DFT results

BiBrF2 in Aem2 by r²SCAN+rVV10 => atomic volume 20.9 Å3/atom
Cd4La6Pd13 in Im-3m by r²SCAN => atomic volume 21.1 Å3/atom
GeCl in P63/mmc by vdW-DF3-opt2 => atomic volume 31.1 Å3/atom
tin(II) bromide iodide (SnIBr) in Pnma by optB86b-vdW => atomic volume 33.6 Å3/atom
PbS2Tl2 in P-3m1 by optB86b-vdW => atomic volume 29.1 Å3/atom
O8PbSi3 in Immm by PBE0 => atomic volume 9.2 Å3/atom
ClLi7P2 in R3m by r²SCAN => atomic volume 16.5 Å3/atom
dititanium monoxide (Ti2O) in Pnnm by r²SCAN => atomic volume 12.0 Å3/atom
Tl3V5O14 in P31m by r²SCAN => atomic volume 15.4 Å3/atom; vs expt.: volume = 15.29 Å³/atom (296 K, diffraction)
Li2PbSn2 in Cmmm by r²SCAN => atomic volume 22.8 Å3/atom
K3NbWO7 in Pnnm by r²SCAN+rVV10 => atomic volume 14.0 Å3/atom
Cs2O3Pb in Cmcm by r²SCAN => atomic volume 22.6 Å3/atom
CaLiSb in Pnma by r²SCAN => atomic volume 24.6 Å3/atom
monoclinic rubidium tantalate in C2/m by r²SCAN+rVV10 => atomic volume 16.4 Å3/atom; vs expt.: volume = 16.53 Å³/atom (diffraction)
Cs3CdCl5 in I4/mcm by r²SCAN+rVV10 => atomic volume 34.4 Å3/atom
N2SnSr in R-3m by r²SCAN => atomic volume 14.4 Å3/atom
Ga2InPbSr in I-4m2 by r²SCAN => atomic volume 26.5 Å3/atom
Li4MgSb in P6/mmm by PBEsol => atomic volume 18.3 Å3/atom
O2RbSc in P63/mmc by r²SCAN+rVV10 => atomic volume 14.4 Å3/atom; vs expt.: volume = 14.63 Å³/atom (diffraction)
Rb6Cd8O11 in C2/c by r²SCAN => atomic volume 19.6 Å3/atom
PbLa2S4 in Pnma by r²SCAN+rVV10 => atomic volume 26.5 Å3/atom
LiPaRh2 in Fm-3m by r²SCAN => atomic volume 17.0 Å3/atom
MoSc2Tc7Zr2 in Cm by r²SCAN => atomic volume 17.0 Å3/atom
potassium hexafluoroiodate(V) (KIF6) in R-3 by r²SCAN+rVV10 => atomic volume 14.9 Å3/atom
monoclinic tricadmium tellurate by r²SCAN+rVV10 => atomic volume 12.4 Å3/atom
AsCu3Ga4Se6 in R3 by r²SCAN => atomic volume 21.9 Å3/atom
Pd3Ru3Sc2Zr4 in P-3m1 by r²SCAN => atomic volume 17.6 Å3/atom
Hg2K in Imma by r²SCAN => atomic volume 31.7 Å3/atom; vs expt.: volume = 30.55 Å³/atom (diffraction)
RuSb2Zr5 in I4/mcm by r²SCAN+rVV10 => atomic volume 21.5 Å3/atom
Ir3LaSi2 in P6/mmm by r²SCAN => atomic volume 16.8 Å3/atom
Ge2O6Ti in P42/mnm by r²SCAN => atomic volume 9.7 Å3/atom
B2 thorium monotelluride by r²SCAN+rVV10 => atomic volume 28.6 Å3/atom; vs expt.: volume = 28.27 Å³/atom (diffraction)